Calculated properties

DFT (PBE) gives a sheet of HfVS4 a WF of 5.87 eV.
Measurements on Cd (P63/mmc) find a volume of 21.59 Å³/atom (diffraction). AM05 gives hcp cadmium (P63/mmc) a cell volume per atom of 20.7 A^3/atom.
LAK gives Nb2W3 (I4/mmm) a calculated band-gap energy of 0.00 eV.
DFT (PBE) gives O3-sodium cobalt oxide (R-3m) (at a pressure of 20 GPa) a relative volume change of -10.67 %.